We ran DFT-PBEsol on L10 CuNi (-0.8% biaxial strain in the (001) plane) and found that its lowest optical phonon frequency at Γ (imaginary shown as negative) is 196.8 cm⁻¹.
We ran DFT-PBEsol on CsCl-type PdLi in Pm-3m (+2% biaxial strain in the (001) plane) (remark: without LO-TO splitting) and found that its top zone-centre optical mode is 393 cm⁻¹.
When α-Cr is calculated with DFT-PBEsol, the C44 is 115.2 GPa, the Poisson's ratio (Hill) is 0.283, the speed of sound (longitudinal, polycrystalline) is 7.843 km s⁻¹, the polycrystalline shear wave velocity is 4.313 km s⁻¹ and the Debye temperature ΘD from the average sound velocity is 640.1 K. Experimentally, it has a C44 of 99 GPa (bcc, 298 K), a Poisson's ratio of 0.213 (bcc, polycrystal), a longitudinal speed of sound of 6.6 km/s (ultrasonic), a transverse speed of sound of 4005 m/s (293 K) and a Debye temperature of 630 K (bcc).
We ran DFT (LDA) on GaB₃As₄ in R3m, #160 and found that its density of electronic states g(E) within roughly 0.2 eV on either side of the Fermi level is 0.077 states/eV per atom.
We ran PBE+D3(BJ) on TiCl₄ in P2/c, #13 and found that its static εr is 7.1.
We ran PET-OMat-S (machine-learned potential) on MgAu₃ in Pm3̄m, #221 and found that its modulus of rigidity (Hill average) is 19.59 GPa, its Young's modulus (Voigt–Reuss–Hill average) is 55.49 GPa, its C11 is 128.9 GPa, its C12 is 102.0 GPa, its C44 is 25.19 GPa and its Poisson's ratio (Hill) is 0.417.
We ran PET-OMAD-S (machine-learned potential) on AlSc₃N₄ in R3̄m, #166 (-2% uniaxial strain along [11-20]) and found that its atomic volume is 10.3 A^3/atom.
We ran DFT-PBEsol on SnPbSc₂O₆ in R3̄, #148 and found that its calculated lowest direct bandgap is 3.340 eV.
When a sheet of BiSbI6 is calculated with DFT (LDA), the ionisation energy is 6.16 eV.
We ran TPSS on a sheet of SnS2 and found that its electron band mass is 0.38 m0.
When AuCuSn2 in P-3m1 is calculated with TPSS (remark: doubtful: it includes the strain energy of another functional's geometry), the enthalpy of formation is -0.10 eV/atom.
When AlGa₅N₅Sb in P3m1, #156 is calculated with PET-OMat-S (machine-learned potential), the enthalpy of formation is -0.51 eV/atom.
When Mg3Zn2Cd3Te8 in Pm is calculated with DFT-r2SCAN, the electron band mass is 0.14 m0.
We ran DFT-PBEsol on MnLi₂SiO₄ in Fmm2, #42 (-0.5% biaxial strain in the (100) plane) and found that its lattice constant a is 6.262 Å, its b-axis length is 6.217 Å, its c is 8.457 Å, its ρ_calc is 3.246 g/cc, its mean distance to the closest neighbouring atom is 1.772 Å and its minimum distance from O to its nearest neighbors is 1.650 Å.
We ran MACE-MPA-0 (machine-learned potential) on Zr₃La₄O₁₂ in R3̄, #148 (+1.5% shear strain between [11-20] and [0001]) and found that its ΔE vs. the undeformed cell is 0.700 meV per atom and its shear stress component is 1.060 GPa.
When kesterite-type SnZnCu₂S₄ is calculated with DFT-r2SCAN, the atomic volume is 19.8 A^3/atom. Measurements on it find a volume of 20.02 Å³/atom (293 K, diffraction).
We ran PET-OMat-S (machine-learned potential) on FeCoPd2 in Fm-3m (on the lattice of FeCoMn2) and found that its C11 is 333.2 GPa, its C12 is 464.9 GPa and its C44 is 239.7 GPa.
When Mg2TiSiO6 in Cm is calculated with rigid-ion Morse (force field), the lowest optical phonon frequency at Γ (imaginary shown as negative) is 130.2 cm⁻¹.
When ZrHfN₂ in P6̄m2, #187 (+2.25% biaxial strain in the (10-10) plane) is calculated with DFT-r2SCAN (remark: doubtful), the Fermi-surface average of vF is 4.725 10⁵ m/s.
When K₂SbNbO₆ in P4/mmm, #123 (at 10 GPa) is calculated with DFT-PBEsol, the volumetric change is -4.881 %.
We ran DFT-PBE on Al₂Ga₃N₅ in I4̄m2, #119 (+1.5% uniaxial strain along [001]) and found that its hole effective mass (harmonic mean over directions) is 0.496 m0, its ΔE vs. the undeformed cell is 1.314 meV per atom and its uniaxial stress (tension positive) is 2.582 GPa.
We ran PBE+D3(BJ) on BiCuCl₄ in C2/m, #12 and found that its calculated lowest direct bandgap is 0.667 eV.
We ran DFT-PBE on ScAgPBr in R3m, #160 and found that its static εr is 17.2.
When Co₂PdSi₆ in Immm, #71 is calculated with DFT-PBE, the atomic volume is 13.9 A^3/atom.